WO(P₂O₇) (#12) | r²SCAN+rVV10 | B0 65 GPa
ZnInGaO4 (P2/m) | r2SCAN | ΔHf -1.8 eV atom⁻¹
LaPdPt2 (R-3m) | PBEsol | theoretical electronic band gap 0.0 eV
Hf₂Be₁₇ (#166) | r2SCAN | crystal density 4.83 g cm⁻³ | signed distance to the hull of all other phases (positive above) -35 meV atom⁻¹ | cohesive energy 4.31 eV atom⁻¹ | density of states at the Fermi level 0.16 per eV per atom [observed: density 4.78 g/cm³ (rhombohedral, X-ray density)]
Ti23RuO48 (Cm) | r²SCAN+U | B0 197 GPa
TaNb₇O₂₀ (#71) | HSE06 | theoretical minimum direct band gap 3.20 eV
CsAgTe (Pmma), (010) surface | r²SCAN+rVV10 | surface energy γ 0.3 J m-2
rosiaite-type MnSb₂O₆ | r²SCANh | theoretical minimum direct band gap 2.64 eV | theoretical energy gap including spin-orbit interaction 2.64 eV | crystal density 6.03 g cm⁻³ | signed distance to the hull of all other phases (positive above) 30 meV atom⁻¹ [observed: MnSb2O6 (P321): band gap 1.78 eV (nanostructure, photoacoustic spectroscopy)]
Ti₇Nb₂N₉ (#166) | r2SCAN | mean atomic volume 10 Å3/atom
K₂LiGdH₆ (#225) | r²SCAN+rVV10 | B0 22 GPa
Cs₂TeBrClF₄ (#2) | r2SCAN | mean atomic volume 28 Å3/atom
Re3As7 (Im-3m), (110) surface | r²SCAN+rVV10 | surface energy γ 1.2 J m-2
WMoNi₂P₄ (#187), (101̄4) surface | r2SCAN | meta-GGA (r2SCAN) adsorption energy for *O -0.79 eV | meta-GGA (r2SCAN) adsorption energy for *C 1.77 eV | r2SCAN adsorption energy of C relative to that of O 2.56 eV
Ga₃AlP₄ (#121), (102) surface | r2SCAN | surface energy γ 0.9 J m-2
K₃BiO (#12), hydrogen interstitial defect | r²SCAN+rVV10, against HSE06's band edges | min(ET − EV, EC − ET) for the deepest defect level 0.45 eV | donor transition level below the conduction band minimum 0.49 eV | acceptor ionization energy 0.45 eV | H⁺ interstitial formation energy at the valence band edge 0.57 eV
LiBa₂Ag₁₆ (#160), (011̄1) surface | r2SCAN | surface energy γ 0.8 J m-2
PmB₄ (#127) | r2SCAN | mean atomic volume 11 Å3/atom
AlZr₃Si₂Se₃ (#115), (001) surface | r2SCAN (remark: on the first side of (001), nearest to Se and Zr) | Ea(H₂(g) dissociative adsorption, r2SCAN) 1.97 eV | adsorption energy ΔE_ads of H₂ dissociated into neighboring fragments, calculated with r2SCAN 1.70 eV | r2SCAN transition-state energy for H₂ dissociation 1.97 eV
Mg₁₆TcAs₇N₂₄ (#6) | r²SCANh | ΔHf -0.7 eV atom⁻¹
ThCu2Ge2 (I4/mmm) | r2SCAN | crystal density 9.55 g cm⁻³ | signed distance to the hull of all other phases (positive above) -48 meV atom⁻¹ | cohesive energy 4.81 eV atom⁻¹ | density of states at the Fermi level 0.31 per eV per atom
AgMgGe₂₂O₄₆ (#2) | r2SCAN | crystal density 5.98 g cm⁻³ | signed distance to the hull of all other phases (positive above) 58 meV atom⁻¹ | cohesive energy 4.90 eV atom⁻¹
NiCu₁₂Ga₃ (#194) | r²SCAN-L | crystal density 8.85 g cm⁻³ | density of states at the Fermi level 0.35 per eV per atom
RbBa16V7I48 (P-1) | r²SCAN+U+rVV10 | crystal density 5.03 g cm⁻³ | signed distance to the hull of all other phases (positive above) 27 meV atom⁻¹ | density of states at the Fermi level 0.26 per eV per atom
Y₁₀O₉(O₂)₆ (#2) | r²SCAN+rVV10 | ΔHf -3.2 eV atom⁻¹